Simulation summary

[LDA] Mg3HgSe4 in P-43m, cubic: volume = 25.9 Å³ per atom
[HSE06] GaIn3As4 in P2/m: volume = 22.2 Å³ per atom
[OFR2] NbW3 in P4/mmm, tetragonal: volume = 16.1 Å³ per atom
[mBEEF] KBaSb in P63/mmc, hexagonal: volume = 39.4 Å³ per atom
[AM05] LiS in P-1, triclinic: volume = 17.8 Å³ per atom
[MS-PBEl] double perovskite MgLa2GeO6, uniaxial [11-20] strain of +3%: volume = 12.1 Å³ per atom
[HSE12s] TiNb2V in F-43m, cubic: volume = 16.4 Å³ per atom
[PBEsol] NaAsSe2 in R-3m, rhombohedral: volume = 22.6 Å³ per atom [experiment: NaAsSe2 (Pc): volume = 25.47 Å³/atom (100 K, diffraction)]
[HSE06] Sc2Mn3Sn in C2/m: volume = 19.9 Å³ per atom
[HSE06] Zr2GaSb3 in P-4m2, tetragonal: volume = 22.2 Å³ per atom
[PBEsol] V6CN5 in Amm2, orthorhombic: volume = 9.1 Å³ per atom
[PBEsol] ZrGaTl2 in I4/mmm, tetragonal: volume = 21.3 Å³ per atom